First-principles data

Crystal	Symmetry	Method	Result	lab value
tetragonal Ni2CoAl4	P4/mmm, #123	PBEsol	net magnetization 0.08 μB/atom	-
trigonal ordered PbGe0.25Si1.75	P3m1, #156	HSE06	calculated band gap E_g 0.00 eV	-
rhombohedral MgTe	R-3m, #166	LDA	direction-averaged hole mass m_h (harmonic mean) 0.408 m_e; VRH shear modulus G 11.18 GPa; Hill Young's modulus E_H 29.21 GPa; C11 58.16 GPa; C12 31.61 GPa	-
Hf2Ta3Al6	Cmmm	r²SCAN	calculated density 9.371 g cm⁻³; average nearest-neighbour interatomic distance 2.669 angstrom; a 4.339 angstrom; b lattice parameter 28.79 angstrom; length of lattice vector c 3.012 angstrom; average nearest-neighbor distance at the 13-coordinate Hf site 2.972 angstrom	-
orthorhombic CaAlF5	Immm, #71	PBEsol	mean atomic volume 13.4 Å3/atom	CaAlF5 (C2/c): volume 13.09 Å³/atom (diffraction)
tetragonal ordered EuS0.5Te0.5	P4/mmm, #123	r²SCAN	mean Fermi speed 0.444 10⁵ m/s; electron spin polarization in an energy window around E_F 99.02 %; maximum local spin moment 6.551 Bohr magnetons	-
orthorhombic TaPt2Ni	Pmmn, #59	HSE06	mean atomic volume 14.4 Å3/atom	-
beta-InSe	P63/mmc, #194	PBEsol+D3(BJ)	calculated band gap E_g 0.39 eV	band gap 1.28 eV